Simulation summary

At the MACE-MPA-0 (machine-learned potential) level, In2GaSb3 in Cm shows a cell volume per atom of 33.9 Å³ per atom.

At the AM05 level, wurtzite AlN in P63mc shows a cell volume per atom of 10.5 Å³ per atom. Experiment gives it a volume of 10.43 Å³/atom (diffraction).

According to DFT-LDA, Al2BiAs in P-4m2 has an enthalpy of formation of -0.16 eV/atom.

At the revPBE+D3(BJ) level, eta2-AlCu in C2/m shows a density of electronic states g(E) within roughly 0.2 eV on either side of the Fermi level of 0.205 states/eV per atom.

According to GGA-PBEsol, KCuCrN2 in P-4m2 has a net spin moment of 0.39 μB/atom.

At the PET-OMat-S (machine-learned potential) level, CdMnSe2 in Pm shows an enthalpy of formation of -0.51 eV/atom.

At the r²SCAN level, B2AlSb3 in Imm2 shows a K_0 of 82 GPa.

According to DFT-LDA, Ti3Fe6Sn2C in P-3m1 has a density of electronic states g(E) within roughly 0.4 eV on either side of the Fermi level of 0.622 states/eV per atom.

According to r²SCAN, wurtzite GaAs in P63mc (remark: doubtful: it includes the strain energy of another functional's geometry) has an enthalpy of formation of -0.45 eV/atom. In experiments on GaAs (F-43m), the formation enthalpy is -17.7 kcal/mol (298 K).

According to GGA-PBEsol, FeCoNi2 in Pmmm has a net spin moment of 1.39 μB/atom.

At the RPBE level, In4GaAlP6 in P3m1 (remark: doubtful: it includes the strain energy of another functional's geometry) shows an enthalpy of formation of -0.28 eV/atom.

According to GGA-PBEsol, Ca2Ge in P63/mmc has an enthalpy of formation of -0.60 eV/atom.

At the PET-OMAD-S (machine-learned potential) level, ordered In0.5Al0.5P0.5As0.5 in R3m shows a wavenumber of the lowest-lying optical phonon at the Brillouin zone centre (negative if imaginary) of 56.42 cm⁻¹.

According to LDA (VWN), Mg2ZnCl6 in C2/m (+2% biaxial strain in the (001) plane, other dimensions held) has a computed energy gap of 4.19 eV.

At the r²SCAN level, LaScO3 in P3m1 (on the lattice of LaLuO3) shows an average distance from each atom to its closest neighbor of 2.262 Å and a ⟨d_NN⟩ (Sc site, 4-fold coordination) of 2.179 Å.

At the HSE06@PBE level, hexagonal CsMgCl3 in P63/mmc (-3.6% biaxial strain in the (0001) plane, other dimensions held) shows a computed direct gap E_g,dir of 6.679 eV. In the lab, unstrained CsMgCl3 (P63/mmc) shows a band gap of 8.5 eV.

At the PW91 level, ordered NaReAs0.5P0.5 in P4mm shows a cell volume per atom of 19.0 Å³ per atom.

At the GGA-PBE level, Si2GeO6 in C2 (+1.5% biaxial strain in the (001) plane) shows a total energy per atom referenced to zero strain of 1.290 meV per atom and a mean in-plane normal stress in the tension-positive convention of 1.102 GPa.

According to GGA-PBE, CaC2-type BaO2 (+2% biaxial strain in the (110) plane) has a wavenumber of the lowest-lying optical phonon at the Brillouin zone centre (negative if imaginary) of 65.36 cm⁻¹, an average high-frequency dielectric constant of 3.478 and a n_∞ (orientational average) of 1.865. As measured, unstrained BaO2 (I4/mmm) has a refractive index of 1.775 (at 589 nm, middle principal value).

At the GGA-PBEsol level, B2 CoAl in Pm-3m shows a second-order elastic constant C44 of 152.2 GPa, a Voigt-Reuss-Hill Poisson ratio ν_VRH of 0.246, a longitudinal wave velocity of the polycrystalline aggregate of 7.453 km/s, a polycrystalline transverse sound velocity of 4.325 km/s and a Debye temperature derived from elastic moduli of 637.8 K. Experiment gives CoAl (Pm-3m) a Debye temperature of 630 K (calorimetric, adiabatic low-temperature calorimetry).

According to GGA-PBE, CdGeTi2O6 in R3 has a K_0 of 108 GPa.

At the GGA-PBEsol level, ordered Sn0.5Ge0.1Si0.4 in R3m (-2% biaxial strain in the (11-20) plane) shows a density of electronic states g(E) within roughly 0.2 eV on either side of the Fermi level of 0.173 states/eV per atom, a total energy per atom referenced to zero strain of 6.537 meV per atom and a mean in-plane normal stress in the tension-positive convention of -2.088 GPa.

According to HSE06@PBE, PbMgS2 in R3m has a computed energy gap of 1.89 eV.

At the r²SCAN level, ordered Sr0.5Ca0.5O in R-3m shows a cell volume per atom of 15.4 Å³ per atom.